Calculated properties

Task: estimate the PET-OMAD-S (machine-learned potential) result for NbTi3Si2 in Cmcm.
Answer: cell volume per atom 15.3 A^3/atom

Q: What does MACE-MPA-0 (machine-learned potential) give for LiPt4Sc5 in P4/mmm (remark: without LO-TO splitting)?
A: The highest optical phonon frequency at Γ is 325 cm-1.

Task: estimate the r²SCAN+rVV10 result for Pd2HfSe6 in C2/m (+2% biaxial strain in the (010) plane).
Answer: calculated band gap E_g 0.21 eV

Q: What does DFT (PBEsol) give for L12 Pt3Pu?
A: The cell volume per atom is 16.9 A^3/atom.
Measurements on it find a volume of 17.29 Å³/atom (diffraction).